Simulation summary

- monoclinic CInN2Ti2 (Cm, #8): DFT-PBE enthalpy of formation -0.60 eV per atom
- orthorhombic HfNbO6Si (Imm2, #44): MACE-MPA-0 (machine-learned potential) enthalpy of formation -2.60 eV per atom
- α-CsI3Pb: PBE+D3 enthalpy of formation -1.31 eV per atom; vs experiment: CsI3Pb (Pnma): formation enthalpy -1.117 eV/atom (solution calorimetry in DMSO)
- orthorhombic MoW (Cmmm, #65): DFT (LDA) (remark: doubtful: it includes the strain energy of another functional's geometry) enthalpy of formation 0.02 eV per atom
- orthorhombic AlBP2 (Pmma, #51): rev-vdW-DF2 enthalpy of formation 0.12 eV per atom
- orthorhombic BeS2TeZn2 (Imm2, #44): DFT-PBE enthalpy of formation -0.64 eV per atom
- SrInSn (Pnma): WC (remark: doubtful: it includes the strain energy of another functional's geometry) enthalpy of formation -0.56 eV per atom
- NbSiC2 (P63mc): DFT-PBEsol (remark: doubtful: it includes the strain energy of another functional's geometry) enthalpy of formation 0.13 eV per atom
- tetrataenite (FeNi): DFT-PBE enthalpy of formation -0.07 eV per atom
- inverse Heusler CoMn2Si: DFT-PBE (remark: doubtful) enthalpy of formation -0.38 eV per atom
- Ni2TeCS2 (P21): DFT-PBE enthalpy of formation 0.20 eV per atom
- trigonal HfS2Se2Zr (P-3m1, #164): PBE+D3(BJ) enthalpy of formation -1.51 eV per atom
- monoclinic NbO10TaV2 (Pm, #6): DFT-PBEsol enthalpy of formation -2.51 eV per atom
- trigonal SSe3Sn2 (P3m1, #156): rev-vdW-DF2 enthalpy of formation -0.37 eV per atom
- orthorhombic Mo2Pd3 (Cmcm, #63): PET-OMAD-S (machine-learned potential) enthalpy of formation -0.06 eV per atom
- orthorhombic CSiZr2 (Pmmn, #59): DFT-PBE enthalpy of formation -0.69 eV per atom
- trigonal PbSb2Si (P3m1, #156): DFT-PBEsol enthalpy of formation 0.32 eV per atom
- InGaScN3 (I4mm): DFT-PBE enthalpy of formation -0.42 eV per atom
- monoclinic As2Nb3Sb2Ta (Cm, #8): DFT-PBE enthalpy of formation -0.37 eV per atom
- tetragonal NV2 (I41/amd, #141): DFT-PBEsol enthalpy of formation -1.02 eV per atom; vs experiment: NV2 (P-31m): formation enthalpy -264.5 kJ/mol (298 K)
- tetragonal La2O6ScY (P4/mmm, #123): DFT-PBE enthalpy of formation -3.17 eV per atom
- Sn2GeSi5 (P-42m): DFT (LDA) (remark: doubtful: it includes the strain energy of another functional's geometry) enthalpy of formation 0.11 eV per atom
- hexagonal HfN (P63/mmc, #194): SevenNet-0 (machine-learned potential) enthalpy of formation -1.50 eV per atom; vs experiment: HfN (B1, Fm-3m): formation enthalpy -88.2 kcal/mol (298 K)
- Ga6AlSb7 (R3m): DFT-PBE enthalpy of formation -0.16 eV per atom
- Sn2Ge3SiN8 (Cm): vdW-DF-cx (remark: doubtful: it includes the strain energy of another functional's geometry) enthalpy of formation -0.19 eV per atom
- monoclinic AsGaIn7Sb7 (Cm, #8): DFT-PBEsol enthalpy of formation -0.08 eV per atom
- rhombohedral Au5Zn (R32, #155): DFT (r2SCAN) (remark: doubtful: it includes the strain energy of another functional's geometry) enthalpy of formation -0.06 eV per atom
- alpha-C2SiTi3: AM05 (remark: doubtful: it includes the strain energy of another functional's geometry) enthalpy of formation -0.92 eV per atom
- LaRhSi3 (I4mm): PET-MAD-S 1.6 (machine-learned potential) enthalpy of formation -0.88 eV per atom
- monoclinic Al2Ba3O8Sn (Cm, #8): DFT-PBEsol enthalpy of formation -2.63 eV per atom
- NbP (P63/mmc), started as wurtzite: PET-OMAD-S (machine-learned potential) enthalpy of formation -0.60 eV per atom
- orthorhombic Cu5EuKPd5 (Cmm2, #35): PET-OMat-S (machine-learned potential) enthalpy of formation -0.21 eV per atom